AgAu$_2$InPd (No. 156) | TM (remark: doubtful: it includes the strain energy of another functional's geometry) | heat of formation: -0.07 eV/atom
HfS (I41md) | PET-OMat-S (machine-learned potential) | min. optical phonon freq. at Γ (imag. as negative): 117.0 cm^-1
N$_4$Nb$_2$VZr (No. 156) | OFR2 | cell volume per atom: 10.4 Å3/atom
Mg3Cd3Se2Te4 (P3m1), -0.5% biaxial strain in the (0001) plane | PBEsol | calculated band-gap energy: 0.89 eV
N$_2$ScY (No. 59) | PET-OMat-S+D3(BJ) (machine-learned potential) | bulk modulus: 177 GPa
tetragonal lead titanate, +3% biaxial strain parallel to (100) | PBEsol | cell volume per atom: 13.2 Å3/atom [measured: unstrained PbTiO3 (P4mm): volume = 12.66 Å³/atom (90 K, diffraction)]
Cu2Ge4Sb5As (Cm) | HSE06 | electronic DOS in a window of about ±0.4 eV centered on the Fermi energy: 0.073 states/eV per atom
ordered Sn$_{0.75}$Ge$_{0.25}$S$_{0.5}$Se$_{1.5}$ (No. 6) | rVV10 | cell volume per atom: 25.3 Å3/atom
GeSi7C2 (R3m), at 6 GPa | HSE06 | cell volume per atom: 15.5 Å3/atom
wolframite indium tantalate, -1% biaxial strain parallel to (001) | PBEsol | strain energy per atom: 2.213 meV/atom | average in-plane stress (tensile positive): -2.968 GPa
Al$_6$Cu$_2$Pt$_3$Rh (No. 107), +1% biaxial strain parallel to (001) | HSE06 | cell volume per atom: 14.0 Å3/atom
AuCoIn$_3$ (No. 156), external pressure of 9 GPa | LDA (VWN) | electronic DOS in a window of about ±0.2 eV centered on the Fermi energy: 0.322 states/eV per atom
SnSeS (P2/m) | HSE06 | calculated band-gap energy: 1.24 eV [measured: SnSeS (alloy, P-3m1): band gap = 1.59 eV (nanostructure, diffuse reflectance)]
GeI$_2$SSr$_4$ (No. 10) | r²SCAN | average S-site bond length (6 nearest neighbors): 3.086 Å
ordered SmAgZn$_{0.5}$Hg$_{0.5}$Ga$_2$ (No. 21) | rVV10+U | electronic DOS in a window of about ±0.2 eV centered on the Fermi energy: 0.492 states/eV per atom | near-E$_F$ spin polarization: -2.52 % | largest local magnetic moment (spin contribution): 5.940 μ_B
BiNaO$_6$Sc$_2$ (No. 146), external pressure of 8 GPa | HSE06+BSE | binding energy of the lowest zero-momentum exciton: 0.900 eV | energy of the lowest optically active exciton: 3.023 eV | refractive index at λ = 589 nm from the Bethe–Salpeter equation: 2.200
monocalcium aluminate (CaAl$_2$O$_4$) (No. 11), +0.8% biaxial strain parallel to (001) | rigid-ion Morse (force field) | min. optical phonon freq. at Γ (imag. as negative): 165.3 cm^-1
AuBa$_2$N (No. 166) | PET-OMat-S (machine-learned potential) (remark: without LO-TO splitting) | ω$_{max}$(Γ): 311 cm^-1
AsBi$_4$PSSe$_3$ (No. 8) | r2SCAN+D4 (remark: doubtful: it includes the strain energy of another functional's geometry) | heat of formation: -0.27 eV/atom
S$_4$Se$_2$Sn$_2$Zr (No. 156) | rSCAN | calculated band-gap energy: 0.88 eV
ordered Cd$_{0.4}$Zn$_{0.6}$S$_{0.8}$Te$_{0.2}$ (No. 160) | LDA | cell volume per atom: 22.4 Å3/atom
Zr4Fe2Pt2Bi3Sb (C2) | r2SCAN-L | hole eff. mass (directional harmonic avg.): 1.184 m_0
Ga3Ge (Fm-3m) | r²SCAN (remark: doubtful: the k-mesh, or the interpolation on it, may be too coarse) | electronic DOS in a window of about ±0.2 eV centered on the Fermi energy: 0.341 states/eV per atom | mean Fermi velocity ⟨v$_F$⟩: 13.76 10⁵ m/s
CdHgSe$_3$Zn (No. 9) | PBEsol | cell volume per atom: 26.2 Å3/atom
AgSe$_2$Y (No. 12), -0.5% biaxial strain parallel to (010) | PBEsol | calculated minimum direct energy gap: 1.559 eV
rhombohedral KIO3 (R3m) | SCAN+rVV10 | cell volume per atom: 16.8 Å3/atom [measured: KIO3 (P1): volume = 17.76 Å³/atom (diffraction)]
ordered In$_{0.75}$Al$_{0.25}$As (No. 156), +1.5% biaxial (0001) strain at constant perpendicular cell length | HSE06 | calculated minimum direct energy gap: 0.683 eV | strain energy per atom: 5.508 meV/atom | average in-plane stress (tensile positive): 2.106 GPa
NaMgZnBO3Br2 (R3) | HSE06 | calculated band-gap energy: 5.34 eV
KCuO (I4/mmm), -3% biaxial strain in the (001) plane | SevenNet-l3i5 (machine-learned potential) | cell volume per atom: 19.4 Å3/atom [measured: unstrained KCuO (I4/mmm): volume = 19.82 Å³/atom (diffraction)]
NaLaSSe (R3m) | PET-OMat-S (machine-learned potential) | C$_{44}$: 16.07 GPa | Poisson's ratio (Voigt–Reuss–Hill average): 0.256 | isotropic aggregate V$_P$: 3.849 km s⁻¹ | polycrystalline shear wave velocity: 2.206 km s⁻¹ | Debye temperature (elastic): 242.1 K
AlAs$_2$Ga$_2$P (No. 8) | PET-OMAD-S+D3(BJ) (machine-learned potential) | cell volume per atom: 21.2 Å3/atom
CMgYZr$_2$ (No. 123) | HSE06 | calculated band-gap energy: 0.00 eV